At the PET-OMat-S (machine-learned potential) level, tetragonal NbO6Pb2W (P4/mmm) (at 8 GPa) shows an atomic volume of 13.4 A^3/atom.
According to WC, a nanosheet of SSeTi has an electronic density of states near the Fermi level (within about 0.2 eV) of 0.267 states/eV per atom.
According to r2SCAN, Co2TiAl4 (Cm) (-2.25% uniaxial strain along [001], other dimensions held) has an electronic density of states near the Fermi level (within about 0.2 eV) of 0.527 states/eV per atom, a total energy per atom referenced to zero strain of 5.674 meV/atom and a uniaxial tensile stress (negative in compression) of -6.061 GPa.
According to PBE+D3(BJ), Ga2Al2P3As (Pm) (+2.4% biaxial strain in the (100) plane) has an electron effective mass m* of 0.12 mₑ.
According to r2SCAN, hexagonal BaBiCu (P63/mmc) (at 1 GPa) has an electronic density of states near the Fermi level (within about 0.2 eV) of 0.081 states/eV per atom.
According to MACE-MPA-0 (machine-learned potential), rhombohedral GaN5Sc2Y2 (R3m) has an elastic tensor component C44 of 90.79 GPa.
At the PBEsol level, tetragonal ordered ZnS0.8Te0.2 (I-4m2) (+1.5% biaxial strain in the (001) plane) shows a strain component in the direction normal to (001) of -1.840 %.
At the r2SCAN level, CuAu-ordered InGaSb2 (P-4m2) (+3.6% shear strain between [100] and [001]) shows a mean nearest-neighbor separation of 2.705 Å, a distance from gallium to the closest atom in its first coordination shell of 2.669 Å and a longest Ga–X distance (X = first-shell neighbor) of 2.707 Å.
According to PBEsol, monoclinic AlInO3 (Cm) (+1.6% biaxial strain in the (010) plane) has a total energy per atom referenced to zero strain of 5.390 meV/atom and an average in-plane normal stress (+ tensile, − compressive) of 5.078 GPa.
According to PET-OMat-S (machine-learned potential), orthorhombic Ge2MnNi2 (Cmcm) (+1.8% shear strain between [010] and [100]) has a total energy per atom referenced to zero strain of 0.642 meV/atom and a shearing stress of 0.809 GPa.
According to LDA, hexagonal SSeV (P-6m2) (-1% biaxial strain in the (0001) plane) has a magnetic moment of 0.13 μ_B/atom.
At the EDIP (force field) level, 21R-CSi (+2% biaxial strain in the (0001) plane) shows a total energy per atom referenced to zero strain of 12.77 meV/atom and an average in-plane normal stress (+ tensile, − compressive) of 9.633 GPa.
At the PBE level, monoclinic In5N6Y (P2/m) (remark: doubtful: the gap is so narrow that the bands may be crossed or inverted) shows a calculated direct band gap of 0.044 eV.
According to r2SCAN, Fe3Co2Pt7 (P-4m2) (remark: doubtful: it includes the strain energy of another functional's geometry) has an enthalpy of formation of -0.28 eV atom⁻¹.
At the r2SCAN level, orthorhombic CoO4SnZn (Imma) shows a magnetic moment of 0.00 μ_B/atom.
According to r2SCAN, a nanosheet of AsPSb2Se8 has a CBM depth below vacuum of 4.73 eV.
According to PBEsol, Li2Ni3Ga (R-3m) (+2% biaxial strain in the (10-10) plane, other dimensions held) has an electronic density of states near the Fermi level (within about 0.2 eV) of 0.619 states/eV per atom and an average in-plane normal stress (+ tensile, − compressive) of 4.613 GPa.
According to rVV10, hexagonal CGeSi2 (P-6m2) (at 2 GPa) has a lattice constant a of 3.631 Å, a c-axis length of 7.057 Å, a theoretical density of 2.902 g/cm³, a mean nearest-neighbor separation of 2.096 Å, a distance from germanium to the closest atom in its first coordination shell of 2.096 Å and a longest Ge–X distance (X = first-shell neighbor) of 2.096 Å.
According to PET-OMAD-S (machine-learned potential), gray tin (Sn) (+1.6% uniaxial strain along [001]) has a total energy per atom referenced to zero strain of 1.020 meV/atom and a uniaxial tensile stress (negative in compression) of 0.576 GPa.
Measurements on AsTm (Fm-3m) find a volume of 23.28 Å³/atom (diffraction). According to r2SCAN, rock-salt AsTm (Fm-3m) has an atomic volume of 24.2 A^3/atom.
According to PBE, Sc2InGaO6 (R3) has an enthalpy of formation of -2.54 eV atom⁻¹.
As measured, MgNb2O6 (Pbcn) has a formation enthalpy of -2576 kJ/mol (powder, DSC heat of reaction of MgO with Nb2O5). At the LDA level, tetragonal MgNb2O6 (P42/mnm) (remark: doubtful: it includes the strain energy of another functional's geometry) shows an enthalpy of formation of -3.20 eV atom⁻¹.
At the PBEsol level, orthorhombic Ge4SiSn (Imm2) (-1% biaxial strain in the (001) plane) shows an average in-plane normal stress (+ tensile, − compressive) of -1.181 GPa.
According to PBEsol, rhombohedral ordered In1.5Ga0.5O3 (R3) (-3% biaxial strain in the (0001) plane, other dimensions held) has a calculated direct band gap of 1.783 eV.
According to PBEsol, orthorhombic As3N5 (Imm2) has a calculated E_g of 1.05 eV.
At the PBE level, orthorhombic CNTi2 (Cmmm) shows an electronic density of states near the Fermi level (within about 0.4 eV) of 0.312 states/eV per atom and an energy relative to the ordered Cm structure of -0.146 meV/atom.
According to SCAN, Mg3Ge (P63/m) (remark: doubtful: the k-mesh, or the interpolation on it, may be too coarse) has an electronic density of states near the Fermi level (within about 0.2 eV) of 0.377 states/eV per atom.
Measurements on O3W (P21/c) find a band gap of 2.7 eV (n-type). At the HSE06@PBE level, orthorhombic O3W (Cmcm) (+4.5% shear strain between [001] and [100]) shows a calculated E_g of 2.93 eV.
At the SevenNet-0 (machine-learned potential) level, cubic Cr2FeS4 (Fd-3m) (+2.4% uniaxial strain along [110], other dimensions held) shows a total energy per atom referenced to zero strain of 1.581 meV/atom and a uniaxial tensile stress (negative in compression) of 1.236 GPa.
At the r2SCAN level, HfSnO4 (I41md) shows an atomic volume of 12.4 A^3/atom.
At the PBEsol level, orthorhombic ordered Cd0.2Hg0.8Te (Imm2) shows an incompressibility of 42 GPa.
When In0.5Ga0.5N (alloy, wurtzite, P63mc) is measured, the band gap is 1.75 eV (film, 295 K, optical absorption). According to GW (G₀W₀@PBE), InGaN2 (P3m1) has a calculated E_g of 0.77 eV.